At the LDA level, Ba2PdWO6 [Fm-3m] (remark: doubtful: it includes the strain energy of another functional's geometry) shows an E$_{form}$ of -2.47 eV/atom.

At the LAK level, SiO$_2$ [C222$_1$, No. 20] (uniaxially strained by +3% along [001]) shows an E$_{strained}$ − E$_{unstrained}$ of 1.287 meV per atom and an axial stress under uniaxial loading (tensile positive) of 1.457 GPa.

At the PBE level, cubic WO$_3$ (uniaxially strained by -1.2% along [111]) shows an average volume per atom of 14.0 A^3/atom. As measured, unstrained WO3 (P21/c) has a volume of 13.22 Å³/atom (diffraction).

At the PET-OMat-S (machine-learned potential) level, PtNiSi$_2$ [Pmn2$_1$, No. 31] (under 12 GPa) shows an average volume per atom of 13.0 A^3/atom.

At the PBE level, Al$_4$Sb$_3$As [Amm2, No. 38] ((001) plane strained biaxially by +1.6%) (remark: without LO-TO splitting) shows an ω$_{max}$(Γ) of 332 cm-1.

At the PBE+D3(BJ) level, ZrCl$_4$ [P2/c, No. 13] shows a calculated direct gap E$_g$,dir of 3.606 eV.

According to PBEsol, Li$_2$GeS$_3$ [Cc, No. 9] has a mean distance d$_{avg}$ of the 4 nearest atoms from the Li site of 2.422 angstrom.

At the rev-vdW-DF2 level, Re2S3Se [P-6m2] (remark: doubtful) shows a c-axis length of 24.82 angstrom.

At the PBE0@PBE level, cubic perovskite SrZrO$_3$ (under 7.5 GPa) shows a calculated direct gap E$_g$,dir of 6.292 eV.

At the PBE+rVV10L level, alpha-MnTe [P63/mmc] (remark: doubtful) shows a density of states N(E) averaged over approximately E$_F$ ± 0.2 eV of 0.173 states/eV per atom.

According to PBE, Ag5Pd3 [I4/mmm] has a calculated E$_{gap}$ of 0.00 eV.

At the PBEsol level, Y$_2$AlGaO$_6$ [R3, No. 146] shows an average volume per atom of 10.6 A^3/atom.